DFT results

According to PBEsol+U+SOC, the Gd2AgZn(110) surface (space group P4/mmm) (10.1 Å thick) has a N(E) within ~0.2 eV of EF of 0.933 states/eV per atom, a largest on-site spin moment of 7.042 Bohr magnetons and a maximum absolute site-resolved orbital moment m_orb of 0.010 Bohr magnetons.
At the HSE06 hybrid DFT level, HfSi2C3 (space group P3m1) shows a theoretical widest band gap in the vicinity of the Fermi level of 1.758 eV and a theoretical electronic gap between occupied and empty levels of 1.758 eV.
According to DFT (PBEsol), the RhCu4Zn5(101) surface (space group P4/mmm) (11.6 Å thick) (remark: doubtful) has a N(E) within ~0.2 eV of EF of 0.323 states/eV per atom.
According to r2SCAN+rVV10, Sc2AsTe (space group R-3m) has a formation energy of -1.5 eV atom⁻¹.
According to DFT (PBEsol), ScAlN2 (space group P-4m2) has a Voigt–Reuss–Hill shear modulus of 58.24 GPa, a Young's modulus (Voigt–Reuss–Hill average) of 156.7 GPa, an excess enthalpy over a mechanical mixture of F-43m AlN and F-43m ScN of 101.2 meV per atom, a polycrystalline Poisson's ratio ν (Hill average) of 0.345, an aggregate compressional wave velocity VP of 8.544 km/s and a transverse sound velocity vt of the polycrystalline aggregate of 4.152 km/s.
At the r2SCAN meta-GGA level, the (001) surface of CrGe2 (space group Pnma) (12.3 Å film) (remark: doubtful: this method may have relaxed the cell to another structure than the given one) shows a surface energy of 1.3 J/m2.
At the r2SCAN meta-GGA level, the Hf2ZnSi(010) surface (space group P21/m) (9.2 Å thick) shows a work function φ of 4.0 eV.
According to TASK, the Ag2GeSiS4(110) surface (space group Pmn21) (10.3 Å thick) has an ionization potential of 5.7 eV.
According to SevenNet-l3i5 (machine-learned potential), Vac_Nb^{×} in Nb3Ni (space group Pm-3n) (Ni-rich limit, 32-atom supercell) has a defect formation enthalpy ΔHf of 1.9 eV.
As measured, Ba2WO5 (Pnma) has a band gap of 3.9 eV (powder, UV-vis diffuse reflectance). At the r2SCAN+D3(BJ) level, Ba2WO5 (space group Pnma) shows a theoretical widest band gap in the vicinity of the Fermi level of 3.260 eV and a theoretical electronic gap between occupied and empty levels of 3.260 eV.
At the DFT (PBEsol) level, NbNi2 (space group Fd-3m) shows a lattice parameter along the a axis of 6.701 Å.
At the r2SCAN meta-GGA level, Ta_Nb in Zr3NbN4 (space group R-3m) (1 of 4 replaced) shows a substitutional energy of 0.1 eV.